{"formula": "tin selenide", "sg": "P4₁2₁2, tetragonal", "experimental value": "SnSe (orthorhombic layered Pmcn, Pnma): smallest direct gap = 1.05 eV (300 K, polarised white-light reflection/transmission)", "xc": "DFT-r2SCAN", "calculated least direct gap [eV]": 1.12}
{"formula": "LiOH·H₂O", "sg": "C2/m, monoclinic", "experimental value": "density = 1510 kg/m³ (monoclinic, 298 K)", "xc": "DFT-HSE06", "calculated least direct gap [eV]": 6.79, "density [g/cm³]": 1.51, "energy above competing phases [meV/atom]": -3}
{"formula": "I₃Mg₂Se₂Y", "sg": "C2/m, monoclinic", "xc": "HSE06+D3", "calculated least direct gap [eV]": 1.88, "density [g/cm³]": 4.95, "energy above competing phases [meV/atom]": 92}
{"formula": "Cs₃I₃O₈", "sg": "Cm, monoclinic", "xc": "DFT-HSE06", "calculated least direct gap [eV]": 3.21}
{"formula": "ScAsO4", "sg": "I41/a", "xc": "DFT-PBE", "calculated least direct gap [eV]": 3.58}
{"formula": "barium strontium titanium oxide BaSrTiO₄", "sg": "Cmcm, orthorhombic", "xc": "DFT-HSE06", "calculated least direct gap [eV]": 5.26}
{"formula": "ClF₂Ho", "sg": "P4₂/mnm, tetragonal", "xc": "DFT-HSE06", "remark": "4f levels left out", "calculated least direct gap [eV]": 7.45}
{"formula": "calcium aluminum thorium oxide CaAl₂ThO₆", "sg": "Pmma, orthorhombic", "xc": "DFT-HSE06", "calculated least direct gap [eV]": 6.12, "density [g/cm³]": 6.71, "energy above competing phases [meV/atom]": 42}
{"formula": "AsHg₃ISe₄", "sg": "P6₃mc, hexagonal", "xc": "HSE06+D3", "calculated least direct gap [eV]": 2.14, "density [g/cm³]": 7.52, "energy above competing phases [meV/atom]": -14}
{"formula": "gadolinium chloride Gd₂Cl₇", "sg": "P1, triclinic", "xc": "DFT-HSE06", "calculated least direct gap [eV]": 2.26}
{"formula": "rubidium gallium hydride Rb₂GaH₃", "sg": "R3m, rhombohedral", "xc": "DFT-HSE06", "calculated least direct gap [eV]": 2.67}
{"formula": "lithium zinc sulfide Li₂ZnS₂", "sg": "P4̄m2, tetragonal", "xc": "DFT-HSE06", "calculated least direct gap [eV]": 3.86}
{"formula": "MnRuO4", "sg": "I41md", "xc": "DFT-HSE06", "calculated least direct gap [eV]": 1.41, "density [g/cm³]": 6.23}
{"formula": "PbTeO3", "sg": "P41", "xc": "DFT-PBE", "calculated least direct gap [eV]": 3.04}
{"formula": "carbon tetraiodide", "sg": "I4̄2m, tetragonal", "xc": "r²SCAN+rVV10", "calculated least direct gap [eV]": 1.02}
{"formula": "lithium thiophosphate", "sg": "P6₃mc, hexagonal", "xc": "DFT-HSE06", "calculated least direct gap [eV]": 3.34}
{"formula": "ordered As₂Te₀.₅Se₂.₅", "sg": "P1̄, triclinic", "experimental value": "As2Te0.5Se2.5 (alloy, amorphous): optical gap = 1.13 eV (298 K, photon energy where absorption coefficient is about 8 cm-1, optical transmission)", "xc": "DFT-HSE06", "calculated least direct gap [eV]": 1.99, "calculated band gap with spin-orbit coupling [eV]": 1.83}
{"formula": "UO3", "sg": "Pm-3m", "experimental value": "UO3 (P21): band gap = 2.17 eV (experimental value quoted from Idriss)", "xc": "DFT-r2SCAN", "calculated least direct gap [eV]": 2.01}
{"formula": "mercury dihydride", "sg": "Cmc2₁, orthorhombic", "xc": "DFT-HSE06", "calculated least direct gap [eV]": 4.27}
{"formula": "ClLuS", "sg": "P4₂/mmc, tetragonal", "xc": "DFT-HSE06", "calculated least direct gap [eV]": 3.29}
{"formula": "zinc beryllium nitride ZnBe₂N₂", "sg": "Cm, monoclinic", "xc": "r²SCANh", "calculated least direct gap [eV]": 3.94, "density [g/cm³]": 4.51}
{"formula": "K2ZnPb", "sg": "Cmcm", "xc": "DFT-HSE06", "calculated least direct gap [eV]": 0.80}
{"formula": "silver copper fluoride AgCuF₆", "sg": "P312, trigonal", "xc": "DFT-HSE06", "calculated least direct gap [eV]": 2.94}
{"formula": "mercury nickel palladium sulfide Hg₂NiPdS₄", "sg": "P1̄, triclinic", "xc": "DFT-HSE06", "calculated least direct gap [eV]": 2.07}